First-principles data

The (11-20) facet of Al2MnMo3C2 (P3m1) (5.9 Å film) was studied in DFT-PBEsol, where its mean distance to the nearest neighbour equals 2.144 Å, its distance between the film's outermost nuclei equals 4.762 Å and its shortest distance between two atoms equals 1.878 Å.
Within DFT-HSE06, an Al-for-In substitution in InLa2SrN (P2/m) (1 in 6) is found to have a substitution energy of 0.77 eV.
Within mBEEF, the (11-20) facet of Sc2SbSe (P-6m2) (3.9 Å film) is found to have a density of states within about 0.2 eV of the Fermi level of 0.577 states/eV per atom.
An Al-for-Cu substitution in Cu2SiTe4 (P-42m) (1 in 8) was studied in BEEF-vdW, where its density of states within about 0.4 eV of the Fermi level equals 0.598 states/eV per atom.
As measured, CdCN2 (R-3m) has a volume of 13.10 Å³/atom (diffraction). Within DFT-r2SCAN, cadmium cyanamide (R-3m) is found to have a volume of 13.2 Å³/atom.
SnIn3Ni2 (Pn-3m) was studied in DFT-PBEsol, where its formation energy equals -0.19 eV/atom.
The (11-20) facet of Sc4C2SSe (P-6m2) (5.2 Å film) was studied in DFT-r2SCAN, where its mean distance to the nearest neighbour equals 2.281 Å, its distance between the film's outermost nuclei equals 4.495 Å and its shortest distance between two atoms equals 2.127 Å.
A P-for-S substitution (site 4 of 4) in SnPb2S2Se (Pm) (1 in 8) was studied in DFT-r2SCAN, where its computed gap between filled and empty levels equals 0.000 eV.